DFT-PBEsol predicts that InSn3 (space group Pm-3m, cubic) (remark: without LO-TO splitting) has a highest zone-center phonon of 102 cm-1.
DFT-PBE gives Pt3Co3Fe2 (space group P-4m2, tetragonal) (under uniaxial strain of +1.2% in the [001] direction) a lattice constant a of 3.726 Å, a lattice constant c of 7.577 Å, a density of 13.79 g/cm³, a mean distance to the nearest neighbour of 2.610 Å, a shortest distance from Co to its first shell of neighbours of 2.600 Å and a longest distance from Co to its first shell of neighbours of 2.710 Å.
DFT-HSE06 gives ZnHgCdSe3 (space group P3m1, trigonal) a calculated band gap of 0.48 eV.
DFT-PBE gives TaTi (space group Cmmm, orthorhombic) (+2.4% strain along [100], no Poisson relaxation) a lowest optical phonon at the zone centre (negative if imaginary) of -46.54 cm⁻¹.
DFT-PBE gives HgCdSe2 (space group P-4m2, tetragonal) ((001) plane strained biaxially by -1%) a volume of 30.1 Å³/atom.
DFT-PBEsol gives VTaO5 (space group P21/m, monoclinic) ((010) plane strained biaxially by +3%) a volume of 13.3 Å³/atom. In the lab, unstrained VTaO5 (Pnma) shows a volume of 16.19 Å³/atom (diffraction).
PBEsol+SOC gives Nb2Ta2ZrN5 (space group I4/mmm, tetragonal) a calculated band gap of 0.00 eV.
GW (G0W0 from PBEsol) predicts that 1T-HfSe2 ((0001) plane strained biaxially by +1%) has a calculated band gap of 0.91 eV. Experiment gives unstrained HfSe2 (P-3m1) a band gap of 1.1 eV.
DFT-PBE predicts that Zn3MgO4 (space group Pmm2, orthorhombic) ((001) plane strained biaxially by -0.75%) has a lowest optical phonon at the zone centre (negative if imaginary) of 90.93 cm⁻¹.
DFT-PBE gives NbPb2AlO6 (space group Pmm2, orthorhombic) a lattice constant a of 3.958 Å, a lattice constant b of 7.883 Å, a lattice constant c of 4.067 Å, a density of 8.250 g/cm³ and a mean distance to the nearest neighbour of 2.040 Å.
r2SCAN+D3(BJ) predicts that CdMgPI (space group P3m1, trigonal) ((0001) plane strained biaxially by +1%) has an energy relative to the unstrained cell of 1.936 meV/atom and a mean in-plane stress, positive in tension of 1.010 GPa.
DFT-PBEsol predicts that YPO4 (space group I41/amd, tetragonal) (in the ScPO4 lattice) (remark: without LO-TO splitting) has a highest zone-center phonon of 1152 cm-1. In the lab, unstrained YPO4 (I41/amd) shows a highest zone-centre phonon of 1058 cm⁻¹ (Raman).